Simulation summary

crystal  symmetry  case  functional  remark  result  experiment
WMoSSe3  Pmn21  -  r2SCAN+rVV10  -  lowest optical phonon at the zone centre (negative if imaginary) 23.56 cm⁻¹  -
Lu$_{5}$YO$_{9}$  #157  -  r2SCAN0  -  volume 12.7 Å³/atom  -
TiRh2NiB  P4/mmm  -  MACE-MPA-0 (machine-learned potential)  -  shear modulus (Hill average) 71.56 GPa; Young's modulus (Hill average) 193.2 GPa; elastic constant C11 412.6 GPa; elastic constant C12 137.5 GPa; elastic constant C13 114.8 GPa; elastic constant C33 372.3 GPa  -
SrNiRuSiGe  #20  -  hybrid DFT (HSE06)  -  volume 17.8 Å³/atom  -
ZrVNb$_{2}$  #44  -  DFT-PBEsol  -  magnetic moment 0.27 μB/atom  -
Hf$_{2}$N$_{2}$S  #164  P = 6 GPa  CHGNet 0.3.0 (machine-learned potential)  -  volume 13.8 Å³/atom  -
InGa$_{3}$Sb$_{4}$  #215  -  hybrid DFT (HSE06)  -  volume 30.4 Å³/atom  -
t-hafnium oxide  -  (100) in-plane biaxial strain of -1.2%  SCAN+rVV10  -  energy relative to the unstrained cell 2.772 meV/atom; mean in-plane stress, positive in tension -4.059 GPa  -
LiMgSb  P63mc  -  DFT (r2SCAN)  -  calculated band gap 1.51 eV  -
NbHgI$_{4}$  #12  -  HSE06+D3(BJ)  -  formation energy -0.62 eV/atom  -
SnTiO3  P21/m  +1.2% biaxial strain in the (010) plane  r2SCAN+rVV10  -  volume 14.3 Å³/atom  -
Ga$_{5}$N$_{2}$AsSb$_{2}$  #8  -  DFT-PBEsol  without LO-TO splitting  highest zone-center phonon 578 cm-1  -
Ti$_{3}$Zn$_{6}$SiGe$_{2}$  #12  -  DFT (r2SCAN)  -  density of states within about 0.4 eV of the Fermi level 0.330 states/eV per atom; highest zone-centre vibration of the computed cell 330.2 cm⁻¹; energy of mixing from TiZn2Si and TiZn2Ge in the P4/mmm structure 1.449 meV/atom  -
Sc$_{4}$La$_{3}$BiO$_{12}$  #1  -  CAM-B3LYP  -  calculated band gap 7.61 eV  -
Bi$_{2}$Te$_{2}$SeS  #2  -  DFT (r2SCAN)  -  calculated smallest direct gap 0.370 eV  -
La2CuZnN  P4/mmm  -  LAK  -  density of states within about 0.4 eV of the Fermi level 0.550 states/eV per atom  -
InGaNAs  #160  (0001) in-plane biaxial strain of -3%  MACE-MPA-0 (machine-learned potential)  -  energy relative to the unstrained cell 12.19 meV/atom; mean in-plane stress, positive in tension -3.225 GPa  -
Pd$_{2}$InF$_{8}$  #12  -  HISS  -  volume 14.0 Å³/atom  -
strontium peroxide (SrO$_{2}$)  #63  -  DFT-PBEsol  -  volume 17.0 Å³/atom  SrO2 (I4/mmm): volume 13.76 Å³/atom (diffraction)
Zn$_{3}$Ga$_{2}$Se$_{6}$  #146  +2% uniaxial deformation along [0001]  PET-OMAD-S (machine-learned potential)  -  volume 23.7 Å³/atom  -
vanadium(III) sulfide (V$_{2}$S$_{3}$)  #167  P = 4 GPa  DFT-PBEsol  -  density of states within about 0.2 eV of the Fermi level 0.433 states/eV per atom  -
MgBiSbF$_{8}$  #8  -  r2SCAN+D3(BJ)  -  mean distance from Sb to its 4 nearest neighbours 2.103 Å; mean distance from Bi to its 4 nearest neighbours 2.207 Å  -
Mo$_{2}$STe$_{3}$  #164  (0001) in-plane biaxial strain of -3%  r2SCAN+rVV10  -  lattice constant a 3.341 Å; lattice constant c 28.01 Å; density 7.443 g/cm³; mean distance to the nearest neighbour 2.604 Å; shortest distance from S to its first shell of neighbours 2.427 Å; longest distance from S to its first shell of neighbours 2.427 Å  -
rubidium tetrafluoroaluminate (RbAlF$_{4}$)  #123  -  DFT (LDA)  -  formation energy -3.63 eV/atom  -